{"compound": "EuF2", "space_group": "Fm-3m", "method": "DFT (LDA)", "remark": "without LO-TO splitting", "maximum zone-center phonon frequency (no LO-TO splitting) [cm-1]": 299}
{"compound": "corundum-type Mg4Ta2O9", "lab value": "highest zone-centre phonon 823 cm⁻¹ (powder, 84 K, Raman scattering)", "method": "r2SCAN, harmonic", "remark": "without LO-TO splitting", "maximum zone-center phonon frequency (no LO-TO splitting) [cm-1]": 818}
{"compound": "monoclinic GaTe", "space_group": "C2/m", "lab value": "highest zone-centre phonon 284 cm⁻¹ (Raman scattering)", "method": "rev-vdW-DF2", "remark": "without LO-TO splitting", "maximum zone-center phonon frequency (no LO-TO splitting) [cm-1]": 269}
{"compound": "Cu2ZnSnSe4", "space_group": "I-42m", "lab value": "Cu2ZnSnSe4 (I-4): highest zone-centre phonon 236 cm⁻¹ (powder, Raman)", "method": "rev-vdW-DF2", "remark": "without LO-TO splitting", "maximum zone-center phonon frequency (no LO-TO splitting) [cm-1]": 217}
{"compound": "rock salt chromium nitride", "lab value": "CrN (Fm-3m): highest zone-centre phonon 403 cm⁻¹ (film, 300 K, far-infrared ellipsometry)", "method": "PBE+U", "remark": "without LO-TO splitting", "maximum zone-center phonon frequency (no LO-TO splitting) [cm-1]": 368}
{"compound": "Ti2InC MAX phase", "method": "DFT (LDA)", "remark": "without LO-TO splitting", "maximum zone-center phonon frequency (no LO-TO splitting) [cm-1]": 665}
{"compound": "Ta4AlC3", "space_group": "P6_3/mmc", "lab value": "highest zone-centre phonon 685 cm⁻¹ (α, highest Raman-active mode, E1g, Raman spectroscopy)", "method": "rVV10", "remark": "without LO-TO splitting", "maximum zone-center phonon frequency (no LO-TO splitting) [cm-1]": 688}
{"compound": "ferroelectric sodium nitrite", "lab value": "highest zone-centre phonon 1320 cm⁻¹ (ferroelectric, 298 K, nu1 internal mode, A1; only TO frequencies listed)", "method": "DFT-r2SCAN", "remark": "without LO-TO splitting", "maximum zone-center phonon frequency (no LO-TO splitting) [cm-1]": 1367}
{"compound": "terbium phosphate (TbPO4)", "space_group": "I4_1/amd", "lab value": "highest zone-centre phonon 1048 cm⁻¹ (295 K, micro-Raman)", "method": "PBE+D3", "remark": "without LO-TO splitting", "maximum zone-center phonon frequency (no LO-TO splitting) [cm-1]": 1024}
{"compound": "tetragonal BiOBr", "space_group": "P4/nmm", "method": "r2SCAN0", "remark": "without LO-TO splitting", "maximum zone-center phonon frequency (no LO-TO splitting) [cm-1]": 502}
{"compound": "Ruddlesden-Popper strontium orthotitanate", "lab value": "highest zone-centre phonon 578 cm⁻¹ (powder, Raman)", "method": "r2SCAN, harmonic", "remark": "without LO-TO splitting", "maximum zone-center phonon frequency (no LO-TO splitting) [cm-1]": 564}
{"compound": "zincite (zinc oxide)", "lab value": "highest zone-centre phonon 552 cm⁻¹ (the silent B1 mode, at 10 K, by inelastic neutron scattering, on a single crystal)", "method": "PET-MAD, harmonic, on a structure that the potential relaxed and DFT didn't", "remark": "without LO-TO splitting", "maximum zone-center phonon frequency (no LO-TO splitting) [cm-1]": 545}
{"compound": "caesium sulfate (Cs2SO4)", "space_group": "Pnma", "method": "optB88-vdW", "remark": "without LO-TO splitting", "maximum zone-center phonon frequency (no LO-TO splitting) [cm-1]": 1073}
{"compound": "zircon-type neodymium vanadate", "lab value": "highest zone-centre phonon 871 cm⁻¹ (zircon, single crystal, 298 K, A1g, highest Raman-active mode)", "method": "revTPSS", "remark": "without LO-TO splitting", "maximum zone-center phonon frequency (no LO-TO splitting) [cm-1]": 873}
{"compound": "zinc-blende HgSe", "space_group": "F-43m", "lab value": "highest zone-centre phonon 133 cm⁻¹ (90 K, Raman scattering)", "method": "MS2", "remark": "without LO-TO splitting", "maximum zone-center phonon frequency (no LO-TO splitting) [cm-1]": 113}
{"compound": "wurtzite cadmium selenide", "space_group": "P6_3mc", "method": "revPBE", "remark": "without LO-TO splitting", "maximum zone-center phonon frequency (no LO-TO splitting) [cm-1]": 167}
{"compound": "zinc blende silicon carbide", "lab value": "highest zone-centre phonon 797.5 cm⁻¹ (3C (zinc blende), 292 K, FTIR reflectance)", "method": "optB86b-vdW", "remark": "without LO-TO splitting", "maximum zone-center phonon frequency (no LO-TO splitting) [cm-1]": 780}
{"compound": "Cs2SnI6", "space_group": "Fm-3m", "method": "r2SCANh", "remark": "without LO-TO splitting", "maximum zone-center phonon frequency (no LO-TO splitting) [cm-1]": 162}
{"compound": "bismuthinite (bismuth(III) sulfide)", "space_group": "Pnma", "method": "r2SCAN+rVV10", "remark": "without LO-TO splitting", "maximum zone-center phonon frequency (no LO-TO splitting) [cm-1]": 305}
{"compound": "zircon-type scandium phosphate", "space_group": "I4_1/amd", "method": "DFT-HSE06", "remark": "without LO-TO splitting", "maximum zone-center phonon frequency (no LO-TO splitting) [cm-1]": 1098}
{"compound": "BN", "space_group": "F-43m", "lab value": "highest zone-centre phonon 1056 cm⁻¹ (zinc blende (cubic), Raman scattering)", "method": "SCAN", "remark": "without LO-TO splitting", "maximum zone-center phonon frequency (no LO-TO splitting) [cm-1]": 1047}
{"compound": "rock-salt AgF", "space_group": "Fm-3m", "lab value": "zone-centre TO phonon 176 cm⁻¹ (low temperature)", "method": "revPBE", "remark": "without LO-TO splitting", "maximum zone-center phonon frequency (no LO-TO splitting) [cm-1]": 133}
{"compound": "rock-salt AgBr", "space_group": "Fm-3m", "lab value": "highest zone-centre phonon 85 cm⁻¹ (25 K, far-infrared reflection)", "method": "DFT-PBEsol", "remark": "without LO-TO splitting", "maximum zone-center phonon frequency (no LO-TO splitting) [cm-1]": 86}
{"compound": "rock salt europium telluride", "space_group": "Fm-3m", "lab value": "EuTe (Fm-3m): highest zone-centre phonon 109.5 cm⁻¹ (film, 5 K, far-infrared transmission)", "method": "r2SCAN+D4", "remark": "without LO-TO splitting", "maximum zone-center phonon frequency (no LO-TO splitting) [cm-1]": 113}
{"compound": "perovskite potassium magnesium fluoride", "lab value": "highest zone-centre phonon 457 cm⁻¹ (at room temperature, by far-infrared reflectivity, on a single crystal)", "method": "HSE06+D3", "remark": "without LO-TO splitting", "maximum zone-center phonon frequency (no LO-TO splitting) [cm-1]": 483}
{"compound": "double perovskite barium magnesium tungstate", "lab value": "highest zone-centre phonon 812 cm⁻¹ (powder, Raman)", "method": "BEEF-vdW", "remark": "without LO-TO splitting", "maximum zone-center phonon frequency (no LO-TO splitting) [cm-1]": 774}
{"compound": "ordered chalcopyrite zinc tin phosphide", "method": "BLYP", "remark": "without LO-TO splitting", "maximum zone-center phonon frequency (no LO-TO splitting) [cm-1]": 316}
{"compound": "orthorhombic aluminum tungstate", "method": "revTPSS", "remark": "without LO-TO splitting", "maximum zone-center phonon frequency (no LO-TO splitting) [cm-1]": 1036}
{"compound": "scheelite-type strontium molybdate", "lab value": "highest zone-centre phonon 886 cm⁻¹ (powder, FT-Raman)", "method": "r2SCAN0", "remark": "without LO-TO splitting", "maximum zone-center phonon frequency (no LO-TO splitting) [cm-1]": 952}
{"compound": "monoclinic potassium hexafluoroyttrate", "method": "HSEsol", "remark": "without LO-TO splitting", "maximum zone-center phonon frequency (no LO-TO splitting) [cm-1]": 472}
{"compound": "skutterudite CoAs3", "space_group": "Im-3", "method": "BLYP", "remark": "without LO-TO splitting", "maximum zone-center phonon frequency (no LO-TO splitting) [cm-1]": 273}
{"compound": "iron phosphorus trisulfide (FePS3)", "space_group": "C2/m", "lab value": "highest zone-centre phonon 579 cm⁻¹ (single crystal, 295 K, Raman)", "method": "vdW-DF3-opt2", "remark": "without LO-TO splitting", "maximum zone-center phonon frequency (no LO-TO splitting) [cm-1]": 506}